{"compound": "hexagonal CdS", "space_group": "P6₃mc, hexagonal", "method": "LDA", "volume per atom [Å^3/atom]": 23.7, "measured": "CdS (F-43m): volume = 24.81 Å³/atom (diffraction)"}
{"compound": "tetragonal Nb₃V₂N₅", "space_group": "I4/mmm, tetragonal", "method": "PET-OMat-S (machine-learned potential)", "remark": "without LO-TO splitting", "ω_max(Γ) [1/cm]": 559}
{"compound": "Y2Co12Ge7", "space_group": "P-6", "method": "PBE", "ΔEf [eV atom⁻¹]": -0.33}
{"compound": "cubic Si₃Ge₅", "space_group": "P4̄3m, cubic", "method": "GFN1-xTB (tight binding)", "volume per atom [Å^3/atom]": 23.4}